r2SCAN+D3(BJ) run on Sb4SSe2Te3 [Cm], isolated sheet, number of layers: 3 finished: mean nearest-neighbour (NN) spacing = 2.880 angstrom, thickness t measured between outermost atomic centres = 27.02 angstrom, mean layer spacing = 9.994 angstrom
LDA run on Fe2RbAs2 (101) surface [I4/mmm], film thickness 10.7 Å finished: mean density of states in a window of roughly ±0.2 eV centred on E_F = 0.903 states/eV per atom, maximum spin magnetic moment on a single atom = 1.990 Bohr magnetons
MACE-MPA-0 (machine-learned potential) run on GaInSc2O6 [R3] finished: formation energy from the elements = -2.73 eV per atom
PBEsol run on TiTaC2 [R-3m], (10-10) surface, 5.4 Å film finished: mean density of states in a window of roughly ±0.2 eV centred on E_F = 0.638 states/eV per atom
PBEsol run on KO3Cl [Pnma], (100) surface, 20.7 Å film finished: ionisation energy = 6.53 eV
PBEsol run on ordered Ge0.25Si0.75O2 [Cmmm], neutral vacancy on the Si sublattice (V_Si) (site 2 of 2), supercell size: 24 atoms, reference: pure elements finished: energy of formation = 14.21 eV
HSE06@PBE run on InGaMgO4 [R3m], neutral In-on-Ga antisite, 28-atom cell finished: theoretical widest band gap in the vicinity of the Fermi level = 3.717 eV, theoretical HOMO-LUMO gap = 3.717 eV
PBEsol run on ordered In0.5Al0.5N [P3m1], neutral vacancy on the Al sublattice (V_Al) (site 1 of 2), 32 atoms per supercell (remark: doubtful: the moment doesn't fit the electron count, so bands are partly filled on this k-mesh) finished: net spin magnetic moment per cell = 2.139 Bohr magnetons, maximum spin magnetic moment on a single atom = 0.392 Bohr magnetons
PBEsol run on BiYSe2 [P4/mmm] finished: calculated density = 7.307 g/cm^3, mean nearest-neighbour (NN) spacing = 2.943 angstrom, average bond length from Bi to its 6 closest atoms = 2.959 angstrom, average bond length from Y to its 6 closest atoms = 2.959 angstrom
PET-OMat-S (machine-learned potential) run on YScInN3 [Imm2], Ga substituting for In, 1 in 5 finished: energy of substitution = -0.19 eV
PBE+D3(BJ) run on Al5PAs3Sb [Cm], neutral vacancy on the As sublattice (V_As) (site 3 of 3), 30 atoms per supercell finished: theoretical HOMO-LUMO gap = 0.000 eV
PET-OMat-S (machine-learned potential) run on PbSn3S2Se2, isolated sheet finished: formation energy from the elements = -0.43 eV per atom
rev-vdW-DF2 run on alpha-MoO3 [Pnma], sheet, 1 layer finished: reciprocal of the direction-averaged inverse hole effective mass = 1.194 m0
r2SCAN+D3(BJ) run on PbGa2GeTe2 [C2/m] finished: volume = 30.7 A^3/atom
PBEsol run on InGa2AlO6 [R3], neutral In vacancy, 40-atom cell finished: average outward displacement of the defect's nearest neighbors = 0.106 angstrom, greatest distance moved by any host atom = 0.326 angstrom
PBE run on CdZnGeSiO6 [R3], Al substitutional on Si (Al_Si), 1 of 4 replaced finished: theoretical widest band gap in the vicinity of the Fermi level = 2.514 eV, theoretical HOMO-LUMO gap = 0.000 eV
PBE run on sinoite (disilicon dinitride oxide), Ge substitutional on N (Ge_N), 1 of 16 replaced finished: net spin magnetic moment per cell = 1 Bohr magnetons, maximum spin magnetic moment on a single atom = 0.199 Bohr magnetons
PBE+U+D3(BJ) run on cuprite copper(I) oxide (111) surface, film thickness 4.9 Å finished: ionisation energy = 5.00 eV [experiment: ionisation energy 5.54 eV (cuprite, simple cubic, (111) face, 300 K, photoemission with 6 eV laser light)]
PBE+D3(BJ) run on 3R-niobium diselenide (remark: doubtful: the k-mesh, or the interpolation on it, may be too coarse) finished: mean density of states in a window of roughly ±0.2 eV centred on E_F = 0.865 states/eV per atom
r²SCAN run on NbC [P63/mmc], neutral H interstitial, 36-atom cell finished: mean density of states in a window of roughly ±0.4 eV centred on E_F = 0.408 states/eV per atom
PBEsol run on CuCoBC [Amm2], Au substitutional on Co (Au_Co), 1 of 8 replaced finished: mean density of states in a window of roughly ±0.4 eV centred on E_F = 0.451 states/eV per atom
SevenNet-l3i5 (machine-learned potential) run on zinc telluride [F-43m] finished: formation energy from the elements = -0.49 eV per atom [experiment: formation enthalpy -30 kcal/mol (298 K)]
EAM (force field) run on L12 zirconium trialuminide finished: volume = 18.4 A^3/atom [experiment: ZrAl3 (I4/mmm): volume 17.28 Å³/atom (diffraction)]
PBEsol run on WC-type niobium mononitride finished: volume = 10.6 A^3/atom [experiment: volume 10.44 Å³/atom (diffraction)]